Simulation summary

When monoclinic ordered NaCuMg0.5Zn0.5Te2 (space group Pm) is calculated with HSE06 with spin-orbit coupling, the calculated E_g is 1.31 eV.

When monoclinic lanthanum diarsenide (space group P2_1/c) is calculated with HSE, the calculated E_g is 0.41 eV.

When trigonal Ag2HfO6Te (space group P-31c) is calculated with r²SCAN, the calculated E_g is 1.31 eV.

When tetragonal Cu3GaS4 (space group I-42m) is calculated with r²SCAN, the calculated E_g is 0.00 eV.

When monoclinic BiO4Y (space group P2/c) is calculated with G0W0 with spin-orbit coupling, the calculated E_g is 2.29 eV.

When monoclinic bismuth titanate (space group Cc) is calculated with HSE, the calculated E_g is 3.81 eV. In the lab, Bi4Ti3O12 (orthorhombic layered perovskite (Aurivillius), Aea2) shows a band gap of 3.33 eV (powder, UV-vis diffuse reflectance spectroscopy).

When triclinic Ca4N4Si (space group P-1) is calculated with HSE, the calculated E_g is 2.69 eV.

We ran HSEsol on tetragonal Ag16Al7Ga8LaSe32 (space group P-4) and found that its calculated E_g is 1.80 eV.

We ran r²SCAN on hexagonal Cu3S3Sc (space group P6_3/mmc) and found that its calculated E_g is 0.00 eV. Experiment gives Cu3S3Sc (trigonal, P-3) a band gap of 1.86 eV (thermal gap from conductivity).

We ran HSE on rhombohedral Bi13O20 (space group R3) and found that its calculated E_g is 2.44 eV.

We ran r²SCAN on orthorhombic AlBaO5Ta (space group Cmce) and found that its calculated E_g is 4.04 eV.

We ran HSE on monoclinic InSSe (space group P2_1/c) and found that its calculated E_g is 2.12 eV.

We ran HSEsol on Hf2TiO6 (space group C2/c) and found that its calculated E_g is 5.04 eV.

When rhombohedral ordered Hg0.2Cd0.8S (space group R3m) is calculated with DD-r2SCANH with spin-orbit coupling, the calculated E_g is 1.84 eV.

We ran HSE on orthorhombic Hf3N2O3 (space group Cmcm) and found that its calculated E_g is 4.58 eV.

We ran r²SCAN on TiSi39C40 (space group Pm) and found that its calculated E_g is 2.40 eV.